compound, symmetry, case, method, remark, result, experiment
intermetallic MgMnRhPt, "F-43m, No. 216", -, PBEsol, -, electronic DOS in a window of about ±0.2 eV centered on the Fermi energy 0.476 states/eV per atom; average band velocity magnitude at E_F 3.182 10⁵ m/s; spin polarization near the Fermi level 39.17 %; modulus of rigidity (Hill average) 76.24 GPa; modulus of elasticity (Hill average) 197.5 GPa; C11 223.7 GPa, -
β-quartz silica, -, -, PBEsol, -, mean atomic volume 14 Å^3/atom, volume 13.23 Å³/atom (diffraction)
intermetallic ScAuIn5, "P4/mmm, No. 123", -2% uniaxial strain along [001], PET-OMAD-S (machine-learned potential), -, ΔE vs. the undeformed cell 0.773 meV per atom; stress along the uniaxial loading direction (positive for tension) -0.547 GPa, -
Sr2ZrPdO6, Fm-3m, -, CAM-B3LYP, -, calculated smallest valence-to-conduction band gap at the same k-point 6.325 eV, -
gadolinium silver oxide GdAgO2, "P6_3/mmc, No. 194", -, SevenNet-l3i5 (machine-learned potential), -, C44 9.75 GPa; VRH Poisson's ratio 0.381, -
tantalum rhenium telluride Ta4ReTe10, "Cm, No. 8", -, MACE-MPA-0 (machine-learned potential), doubtful: it includes the strain energy of another functional's geometry, ΔH_f -0.3 eV per atom, -
CuGaSiTe4, "I-4, No. 82", -, MACE-MPA-0 (machine-learned potential), -, C44 24.46 GPa; VRH Poisson's ratio 0.270; v_L (polycrystal) 3.251 km/s; aggregate shear-wave velocity V_S 1.826 km/s; Debye temperature from elastic constants 194.3 K, -
MgCd3Po4, P-43m, -, revM11, -, calculated VBM–CBM gap 3.9 eV, -
Ag2PbSiO4, "I-4, No. 82", at 16 GPa, HSE06, -, calculated VBM–CBM gap 2.4 eV, -
ZnIrF6, P-31c, -, PBEsol, -, C13 36.11 GPa; C33 90.05 GPa; C44 35.18 GPa; maximum local spin moment 0.546 μB; VRH Poisson's ratio 0.266; v_L (polycrystal) 3.465 km/s, -
Ta2Pd2GeSi, "Pmc2_1, No. 26", -, PBEsol, -, mean atomic volume 15 Å^3/atom, -
Ge13C, "Imm2, No. 44", on the lattice of Si13C, r2SCAN, -, average distance from each atom to its closest neighbor 2.234 Å; average distance from the Ge site to its first coordination shell 2.312 Å, -
Ba2PVN4, "P4mm, No. 99", -, MACE-MPA-0 (machine-learned potential), -, mean atomic volume 15 Å^3/atom, -
tantalum manganese carbide TaMnC, "P-62m, No. 189", -, r2SCAN, -, ΔH_f -0.2 eV per atom, -
intermetallic Ru3Ni, "Imm2, No. 44", -, PBEsol, -, electronic DOS in a window of about ±0.2 eV centered on the Fermi energy 1.073 states/eV per atom; average band velocity magnitude at E_F 3.354 10⁵ m/s; modulus of rigidity (Hill average) 148.1 GPa; modulus of elasticity (Hill average) 384.0 GPa; VRH Poisson's ratio 0.296; v_L (polycrystal) 6.575 km/s, -
intermetallic RhSn4, "P3_121, No. 152", +1% biaxial strain in the (11-20) plane, MACE-MPA-0 (machine-learned potential), -, mean atomic volume 24 Å^3/atom, -
MgB2GeO6, "R-3, No. 148", at 8 GPa, r2SCAN, -, calculated smallest valence-to-conduction band gap at the same k-point 5.854 eV, -
Bi2In2Sb2Se9, "C2/m, No. 12", -, r²SCAN+D3(BJ), -, calculated smallest valence-to-conduction band gap at the same k-point 0.615 eV, -
MgNbFeAl, F-43m, -, PBEsol, -, mean atomic volume 14 Å^3/atom, -
gold aluminum selenide AuAlSe2, "R3m, No. 160", -, r2SCAN, -, mean atomic volume 26 Å^3/atom, -
MnCoPtNi, Pmmm, -, TPSS, -, mean atomic volume 12 Å^3/atom, -
K5HF4, "R-3m, No. 166", -, r2SCAN, -, ΔH_f -2.4 eV per atom, -
titanium vanadium germanide TiVGe2, "Pmm2, No. 25", +3% biaxial strain in the (100) plane, PET-OMAD-S (machine-learned potential), -, mean atomic volume 15 Å^3/atom, -
Pb3SnSeTe2S, "Pmm2, No. 25", -1.6% biaxial strain in the (001) plane, HSE06, "doubtful: the cells may differ in a second way, such as a distortion that only some of them made, so their differences needn't come from the stated change", calculated smallest valence-to-conduction band gap at the same k-point 0.367 eV, -